| Compound | Space group | System | experiment | Method | Remark | Result |
|---|---|---|---|---|---|---|
| orthorhombic AlNbO4 | Pnc2 | (010) slab, 4.6-Å-thick slab | - | LDA | - | ionisation energy 8.9 eV |
| trigonal SnSi2Ge3 | P3m1 | (11-20) slab, d_slab = 6.0 Å, hydrogen termination | - | r2SCAN | - | ionisation energy 4.8 eV |
| zinc-blende TaC | - | (110) slab, 5.0-Å-thick slab | TaC (phase not stated): mean surface energy 1.29 J/m² (1373 K) | PET-OMat-S (machine-learned potential) | - | surface energy γ 1.9 J m⁻² |
| trigonal InGa4AlSb6 | P3m1 | neutral gallium-site vacancy (V_Ga) (site 1 of 4), periodic cell with 36 atoms | - | r2SCAN | doubtful: the moment doesn't fit the electron count, so bands are partly filled on this k-mesh | net magnetic moment of the simulation cell (spin only) 0.792 μB; highest spin moment of any atom 0.098 μB |
| YRe2GeC | Cmcm | - | - | optB88-vdW | doubtful: it includes the strain energy of another functional's geometry | formation energy -0.3 eV atom⁻¹ |
| monoclinic Bi3SbTe6 | Pm | 2D sheet, 2-layer | - | PET-OMat-S+D3(BJ) (machine-learned potential) | - | cleaving energy 0.4 J m⁻² |
| hexagonal WCr2P3 | P-6m2 | (11-20) slab, 9.3-Å-thick slab | - | PBEsol | doubtful | surface energy γ 2.8 J m⁻² |
| TiAl4 | R-3m | (11-20) surface, 5.9 Å film | - | PBE | - | mean nearest-neighbour distance 2.737 Å; geometric slab thickness excluding atomic radii 4.229 Å; closest atom–atom distance 2.721 Å |
| orthorhombic ordered Ge0.25Si0.75O2 | Cmmm | neutral oxygen-site vacancy (V_O) (site 3 of 3), supercell size: 24 atoms, reference: pure elements | - | PBE | - | E_f 6.1 eV |
| A-type Y2O3 | P-3m1 | (0001) slab, 11.6-Å-thick slab | - | LDA | - | ionisation energy 6.7 eV |
| monoclinic Zn3S2Se | Cm | neutral interstitial zinc (Zn_i), in-plane biaxial strain of +1.2%, (11-20) orientation (pseudocubic {110}), 24-atom simulation cell | - | r2SCAN | - | calculated largest energy gap near the Fermi level 0.803 eV; calculated HOMO-LUMO gap 0.270 eV |
| monoclinic SiC | Cm | - | SiC (R3m): volume 10.33 Å³/atom (diffraction) | PBEsol | - | volume 11 Å3/atom |
| InGa2Sb3 | I-4m2 | - | - | LDA | doubtful | elastic constant C44 34.58 GPa; ν (Hill average) 0.286; hardness (Vickers, empirical estimate) 3.931 GPa; longitudinal acoustic velocity (polycrystalline average) 3.881 km s⁻¹; polycrystalline shear wave velocity 2.124 km s⁻¹; elastic Debye temperature θ_D 227.7 K |
| MgO | P42/mnm | (100) surface, 8.3 Å film | MgO (Fm-3m): electron affinity 1.2 eV | r²SCAN+D4 | - | CBM depth below vacuum 2.1 eV |
| orthorhombic NaMnH4 | Cmmm | (010) slab, 6.8-Å-thick slab | - | PBEsol | - | geometric slab thickness excluding atomic radii 5.839 Å; closest atom–atom distance 1.635 Å |
| monoclinic Mn2Au5 | C2/m | (100) slab, 13.5-Å-thick slab | - | PBEsol | - | near-Fermi-level density of states (DOS, window half-width ≈ 0.2 eV) 0.392 states/eV per atom; spin polarization near the Fermi level -24.05 %; highest spin moment of any atom 3.967 μB |
| LaIn3 | Pm-3m | (111) surface, 8.2 Å film | - | PBEsol | - | mean nearest-neighbour distance 3.194 Å; geometric slab thickness excluding atomic radii 5.391 Å; closest atom–atom distance 3.112 Å |
| monoclinic ordered Sc0.5Al0.5N | Cm | - | - | HSE06 | - | calculated largest energy gap near the Fermi level 4.556 eV; calculated HOMO-LUMO gap 4.556 eV |
| WSSe | R3m | sheet, 3 layers | WSSe (alloy, P63/mmc): optical gap 1.77 eV (1 layer, micro-photoluminescence peak) | r2SCAN | - | calculated E_g (direct) 0.799 eV |
| rhombohedral NaLi6Sc | R-3m | (10-10) slab, 7.2-Å-thick slab | - | PBEsol | - | mean nearest-neighbour distance 2.942 Å; geometric slab thickness excluding atomic radii 8.436 Å; closest atom–atom distance 2.699 Å |
| MgCl2 | Pmma | sheet, 3 layers | - | rev-vdW-DF2 | - | cleaving energy 0.2 J m⁻² |
| TiMoN2 | P-6m2 | (11-20) surface, 7.1 Å film | - | PBE | - | near-Fermi-level density of states (DOS, window half-width ≈ 0.2 eV) 0.761 states/eV per atom |
| MnAl12 | Im-3 | Ni substituting for Al, 1 in 24 | - | LDA | doubtful: it includes the strain energy of another functional's geometry | energy of substitution -0.2 eV |
| monoclinic PdNiGeSi | P21/m | neutral germanium-site vacancy (V_Ge), periodic cell with 32 atoms | - | r2SCAN | - | near-Fermi-level density of states (DOS, window half-width ≈ 0.4 eV) 0.322 states/eV per atom |